RuPt in P4/mmm, #123 was studied in optB88-vdW, where its frequency of the lowest Γ-point optical mode (negative values denote imaginary frequencies) equals 150.0 cm⁻¹.
Within CHGNet 0.3.0+D3(BJ) (machine-learned potential), Kr in Pm-3n, #223 (remark: without LO-TO splitting) is found to have an ω_max(Γ) of 55 cm⁻¹.
Ba2Sb in Fm-3m, #225 was studied in r2SCAN+D3(BJ), where its volume equals 45.9 A^3/atom.
Measurements on MnGe (P213) find an ordered moment of 1.81 μB (for Mn, in a model of a helix of constant moment, at 1.8 K, by neutron diffraction, on a powder). Within optB88-vdW+SOC, MnGe in P6/mmm is found to have a density of states within about 0.2 eV of the Fermi energy of 0.633 states/eV per atom, a largest local magnetic moment (spin contribution) of 2.042 Bohr magnetons and a largest single-atom μ_orb (magnitude) of 0.027 Bohr magnetons.
NiCuIn4 in P4/mmm, #123 (on the lattice of NiAuIn4) was studied in r2SCAN+rVV10, where its density of states within about 0.2 eV of the Fermi energy equals 0.361 states/eV per atom.
Within MS0, ordered Sc0.5Al0.5N in P-4m2, #115 (at 6 GPa) is found to have a volume of 12.1 A^3/atom.
Within BLYP, Ca2Au in Cmce, #64 (+0.5% uniaxial strain along [100]) is found to have a density of states within about 0.2 eV of the Fermi energy of 0.834 states/eV per atom.
PtTeCl2 in P21/m, #11 was studied in SCAN+rVV10, where its hole effective mass mh* harmonically averaged over directions equals 0.993 m₀.
ZrGeO4 in Cmmm was studied in rSCAN (remark: doubtful: it includes the strain energy of another functional's geometry), where its formation energy equals -2.69 eV/atom.
SiC in Cmmm, #65 (at 9 GPa) was studied in GFN1-xTB (tight binding), where its frequency of the lowest Γ-point optical mode (negative values denote imaginary frequencies) equals 222.5 cm⁻¹.
Within MACE-MPA-0 (machine-learned potential), Li2InCl3 in Immm, #71 is found to have a volume of 23.1 A^3/atom.
Within DFT-r2SCAN, ordered Cs0.5Li0.5H in R3m, #160 is found to have a frequency of the lowest Γ-point optical mode (negative values denote imaginary frequencies) of -166.4 cm⁻¹, an ε∞ (isotropic average) of 3.529, a static refractive index n(0) averaged over directions of 1.879 and an optical anisotropy Δn (ne − no) of 0.067.